cubic KBaSnBiO6 (F-43m), at 12 GPa by mBJ => calculated energy band gap 0.26 eV
layered Li2MnO3 (C2/m), +1.6% uniaxial strain along [010] by HSE03 => calculated energy band gap 3.81 eV; vs observed: unstrained Li2MnO3 (C2/m): optical gap = 2.03 eV (roughly, at an unstated temperature, from the optical absorption edge)
hexagonal hafnium orthosilicate (P-6m2), -3% biaxial strain in the (0001) plane by AM05 => calculated energy band gap 4.78 eV; vs observed: unstrained HfSiO4 (amorphous): band gap = 6.0 eV
tetragonal W2AuAl5 (P4/mmm), +1% biaxial strain in the (001) plane by DFT-PBEsol => calculated energy band gap 0.00 eV